{"compound": "ordered CeMnSi₀.₇₅Ge₀.₂₅", "space_group": "I4mm", "method": "HSE", "density of states within about 0.4 eV of the Fermi level [states/eV per atom]": 0.718, "energy of mixing from CeMnSi and CeMnGe in the P4/nmm structure [meV/atom]": 1.353}
{"compound": "Ni4Sn5Ge3", "space_group": "P-43m", "system": "+1.6% uniaxial strain along [001]", "method": "GGA-PBEsol", "remark": "doubtful", "density of states within about 0.4 eV of the Fermi level [states/eV per atom]": 0.383}
{"compound": "Ir₆Hf₃InMg₂", "space_group": "Immm", "method": "vdW-DF", "density of states within about 0.4 eV of the Fermi level [states/eV per atom]": 0.273}
{"compound": "CsCl-type rhodium aluminide", "method": "LDA", "density of states within about 0.4 eV of the Fermi level [states/eV per atom]": 0.336}
{"compound": "Al₂ZrZn₃Ir₆", "space_group": "Immm", "method": "BLYP", "density of states within about 0.4 eV of the Fermi level [states/eV per atom]": 0.240}
{"compound": "TiHf2Ge6", "space_group": "C222", "method": "optPBE-vdW", "density of states within about 0.4 eV of the Fermi level [states/eV per atom]": 0.449}
{"compound": "ordered LuSi₀.₅Ge₀.₅S", "space_group": "P-4m2", "method": "optB86b-vdW", "density of states within about 0.4 eV of the Fermi level [states/eV per atom]": 0.292}
{"compound": "OsNb₁₁", "space_group": "Immm", "system": "at 6 GPa", "method": "HISS", "density of states within about 0.4 eV of the Fermi level [states/eV per atom]": 0.834}
{"compound": "Pt3Te4Se2", "space_group": "R3", "method": "rVV10", "density of states within about 0.4 eV of the Fermi level [states/eV per atom]": 0.386, "shear modulus (Hill average) [GPa]": 28.94, "Young's modulus (Hill average) [GPa]": 73.87, "highest zone-centre vibration of the computed cell [cm⁻¹]": 170.0, "energy of mixing from PtSe2 and PtTe2 in the P-3m1 structure [meV/atom]": 11.52, "Poisson's ratio (Hill average)": 0.276}
{"compound": "Ta₂TiC₃", "space_group": "C2/m", "method": "TM", "density of states within about 0.4 eV of the Fermi level [states/eV per atom]": 0.299}
{"compound": "Cu₄ScLuO₈", "space_group": "I-4", "method": "vdW-DF2", "density of states within about 0.4 eV of the Fermi level [states/eV per atom]": 0.483, "largest spin moment on one atom [μB]": 0.001}
{"compound": "WVN2", "space_group": "P-6", "method": "HSE", "density of states within about 0.4 eV of the Fermi level [states/eV per atom]": 0.398}
{"compound": "Ag₂PdY₃", "space_group": "P4/mmm", "method": "AM05", "density of states within about 0.4 eV of the Fermi level [states/eV per atom]": 0.770}
{"compound": "In₂Zn₄YLaMg₂", "space_group": "C222", "method": "GGA-PBEsol", "density of states within about 0.4 eV of the Fermi level [states/eV per atom]": 0.530, "shear modulus (Hill average) [GPa]": 34.48, "Young's modulus (Hill average) [GPa]": 88.23, "highest zone-centre vibration of the computed cell [cm⁻¹]": 270.1, "energy of mixing from MgLaZn2In and MgYZn2In in the I-4m2 structure [meV/atom]": 1.856, "Poisson's ratio (Hill average)": 0.280}
{"compound": "Mn2Mo", "space_group": "Fmmm", "method": "r²SCAN", "remark": "doubtful", "density of states within about 0.4 eV of the Fermi level [states/eV per atom]": 0.880, "spin polarisation near the Fermi level [%]": -33.71, "largest spin moment on one atom [μB]": 3.305}
{"compound": "MoNb₄", "space_group": "P-1", "method": "GGA-PBEsol", "density of states within about 0.4 eV of the Fermi level [states/eV per atom]": 1.121}
{"compound": "HfZrNbN3", "space_group": "P-6m2", "method": "vdW-DF3-opt1", "density of states within about 0.4 eV of the Fermi level [states/eV per atom]": 0.370}
{"compound": "InPd₂F₈", "space_group": "C2/m", "system": "-1% uniaxial strain along [010]", "method": "rMS-RPBEl", "density of states within about 0.4 eV of the Fermi level [states/eV per atom]": 0.225}
{"compound": "ordered Sc₃Au₂Al₀.₅In₀.₅", "space_group": "I4/mmm", "method": "LDA", "density of states within about 0.4 eV of the Fermi level [states/eV per atom]": 0.806}
{"compound": "Nb₂MgCaB₈", "space_group": "Immm", "method": "LDA", "density of states within about 0.4 eV of the Fermi level [states/eV per atom]": 0.212}
{"compound": "La2Ru2SiGe", "space_group": "Imma", "method": "r²SCAN", "density of states within about 0.4 eV of the Fermi level [states/eV per atom]": 0.661, "highest zone-centre vibration of the computed cell [cm⁻¹]": 349.5, "energy of mixing from LaRuGe and LaRuSi in the P4/nmm structure [meV/atom]": -0.443}
{"compound": "Ru₂FeLaSr₂O₉", "space_group": "P-3m1", "method": "r2SCAN+rVV10", "density of states within about 0.4 eV of the Fermi level [states/eV per atom]": 0.185, "spin polarisation near the Fermi level [%]": -97.69, "largest spin moment on one atom [μB]": 3.855}
{"compound": "Co₃Ta", "space_group": "Fmmm", "method": "MGGAC", "density of states within about 0.4 eV of the Fermi level [states/eV per atom]": 0.767, "spin polarisation near the Fermi level [%]": -59.33, "largest spin moment on one atom [μB]": 1.380}
{"compound": "CrAu4", "space_group": "C2/m", "system": "+4.5% biaxial strain in the (001) plane", "method": "MS-PBEl", "density of states within about 0.4 eV of the Fermi level [states/eV per atom]": 0.449, "largest spin moment on one atom [μB]": 3.758, "energy relative to the unstrained cell [meV/atom]": 31.48, "mean in-plane stress, positive in tension [GPa]": 5.763, "lab value": "unstrained CrAu4 (Au4X structure, I4/m): ordered moment 3.2 μB (for Cr, literature magnetic measurement)"}
{"compound": "Sc2RuIr", "space_group": "P4/mmm", "method": "r²SCAN", "density of states within about 0.4 eV of the Fermi level [states/eV per atom]": 0.474, "shear modulus (Hill average) [GPa]": 78.05, "Young's modulus (Hill average) [GPa]": 202.6, "highest zone-centre vibration of the computed cell [cm⁻¹]": 292.9, "energy of mixing from ScIr and ScRu in the Pm-3m structure [meV/atom]": -43.12, "Poisson's ratio (Hill average)": 0.298}
{"compound": "NbW₄", "space_group": "P-1", "method": "BEEF-vdW", "density of states within about 0.4 eV of the Fermi level [states/eV per atom]": 0.428}
{"compound": "Y2TiAlC", "space_group": "P4/mmm", "method": "SCAN+rVV10", "density of states within about 0.4 eV of the Fermi level [states/eV per atom]": 0.716}
{"compound": "NbMo3V8", "space_group": "P-4m2", "method": "GGA-PBEsol", "density of states within about 0.4 eV of the Fermi level [states/eV per atom]": 0.739, "shear modulus (Hill average) [GPa]": 77.78, "Young's modulus (Hill average) [GPa]": 208.9, "highest zone-centre vibration of the computed cell [cm⁻¹]": 431.1, "energy of mixing from NbV2 and MoV2 in the Fd-3m structure [meV/atom]": -16.65, "Poisson's ratio (Hill average)": 0.343}
{"compound": "Al₂Co", "space_group": "P4/mmm", "method": "GGA-PBEsol", "density of states within about 0.4 eV of the Fermi level [states/eV per atom]": 0.448, "shear modulus (Hill average) [GPa]": 79.23, "Young's modulus (Hill average) [GPa]": 198.0, "highest zone-centre vibration of the computed cell [cm⁻¹]": 417.4, "Poisson's ratio (Hill average)": 0.250, "longitudinal speed of sound in a polycrystal [km/s]": 7.439}
{"compound": "GaCdSc₂", "space_group": "Immm", "method": "r²SCAN", "density of states within about 0.4 eV of the Fermi level [states/eV per atom]": 0.652}
{"compound": "Ni₂HfB₂", "space_group": "Fmmm", "method": "GGA-PBEsol", "density of states within about 0.4 eV of the Fermi level [states/eV per atom]": 0.534}
{"compound": "Ti₃TeSe₅", "space_group": "P31m", "method": "r2SCAN+rVV10", "density of states within about 0.4 eV of the Fermi level [states/eV per atom]": 0.334, "energy of mixing from TiTe2 and TiSe2 in the P-3m1 structure [meV/atom]": 4.386}